DFT results

Q: What does CHGNet 0.3.0 (machine-learned potential) give for SiGe (space group Cm) (+1% equibiaxial strain in (001))?
A: The average volume per atom is 22.2 A^3/atom.

Q: What does DFT-LDA give for Cd2MnSiO6 (space group Fm-3m) (remark: not the ground state)?
A: The largest atomic spin magnetic moment is 2.462 μB.

Task: estimate the PBE0@PBE result for a sheet of MoTe2.
Answer: calculated lowest direct band-gap energy E_dir 2.314 eV

Q: What does optB88-vdW give for Ag9InSn2 (space group P-6m2)?
A: The average volume per atom is 20.0 A^3/atom.

Task: estimate the PET-OMAD-S (machine-learned potential) result for MgCdZn2O4 (space group Pm) (under uniaxial strain of +1.2% in the [010] direction).
Answer: average volume per atom 12.9 A^3/atom

Q: What does DFT-LDA give for a sheet of GeSnSe4?
A: The electron affinity (EA) is 5.70 eV.

Task: estimate the PET-OMAD-S (machine-learned potential) result for Hg4Sn2S4TeSe (space group Amm2).
Answer: incompressibility 58 GPa

Task: estimate the DFT (PBEsol) result for Co3Cu3Sn2 (space group Pmm2) (under uniaxial strain of -2.4% in the [100] direction).
Answer: average volume per atom 12.8 A^3/atom

Q: What does PET-MAD-S 1.6+D3(BJ) (machine-learned potential) give for a sheet of ScAsSe2Te?
A: The average in-plane Young's modulus Y2D is 42.45 N/m.

Experimentally, La2O2Se (P-3m1) has a volume of 20.44 Å³/atom (diffraction).
Task: estimate the DFT (PBEsol) result for La2O2Se (space group P-3m1).
Answer: average volume per atom 20.2 A^3/atom

Task: estimate the r2SCAN meta-GGA result for Nb2Mo3 (space group I4/mmm).
Answer: near-Fermi-level density of states (DOS, window half-width ≈ 0.2 eV) 0.524 states/eV per atom

Q: What does r2SCAN meta-GGA give for Na3SrYSe4 (space group P-43m)?
A: The calculated lowest direct band-gap energy E_dir is 3.142 eV.